Calculated properties

We ran PBEsol on orthorhombic WSi₂C₃(010) surface in Imm2, #44 (film thickness 14.3 Å) and found that its theoretical band gap E_g is 0.00 eV. When Mn4Fe2Pd2CoNi3 in I4mm is calculated with r²SCAN+rVV10, the theoretical band gap E_g is 0.00 eV. We ran HSE06 on rhombohedral KLaS₂(112̄0) surface in R3̄m, #166 (film thickness 12.7 Å) and found that its theoretical band gap E_g is 3.26 eV. Measurements on KLaS2 (R-3m) find a band gap of 3.82 eV (doped, band edge in photoluminescence excitation). When trigonal MoPd₂Au₂ in P3̄m1, #164 is calculated with vdW-DF3-opt2, the theoretical band gap E_g is 0.00 eV. When triclinic Mg₃CdAsSe₂I in P1, #1 is calculated with SCAN0, the theoretical band gap E_g is 3.28 eV. We ran HSE06 on tetragonal Sc₅RhGa₄(110) surface in P4/mmm, #123 (film thickness 9.3 Å) and found that its theoretical band gap E_g is 0.00 eV. We ran PBE0 on Ge6TeSe5 in Cm (remark: doubtful) and found that its theoretical band gap E_g is 1.04 eV. We ran HISS on tetragonal Y₃Pd₂ in P4/mbm, #127 and found that its theoretical band gap E_g is 0.00 eV. We ran evGW0@r²SCAN on monoclinic ordered Si₀.₂₅Ge₀.₇₅S in C2, #5 and found that its theoretical band gap E_g is 1.14 eV. When monoclinic Pt₆Ni₅Al(100) surface in C2/m, #12 (film thickness 6.5 Å) is calculated with HSE06, the theoretical band gap E_g is 0.00 eV. We ran PBEsol on the (110) surface of Ti3Pt5 in P4/mmm (9.3 Å film) and found that its theoretical band gap E_g is 0.00 eV. When tetragonal TaRuRhGa(100) surface in I4̄m2, #119 (film thickness 6.2 Å) is calculated with HSE06, the theoretical band gap E_g is 0.00 eV. When rhombohedral Pd₃S₂(101̄1) surface in R32, #155 (film thickness 8.7 Å) is calculated with r²SCAN+rVV10, the theoretical band gap E_g is 0.00 eV. We ran r2SCAN on tetragonal Hf₄RuZn₃(110) surface in P4/mmm, #123 (film thickness 4.6 Å) and found that its theoretical band gap E_g is 0.00 eV. We ran HSE06@PBE on monoclinic ordered In₀.₂₅Ga₀.₂₅Al₀.₅P₀.₅Sb₀.₅(010) surface in Cm, #8 (film thickness 4.1 Å) and found that its theoretical band gap E_g is 2.27 eV. We ran HSE06+D3 on a free-standing 2D crystal of rhombohedral Sn₂PtS₆ in R3̄, #148 (1-layer slab) and found that its theoretical band gap E_g is 3.09 eV.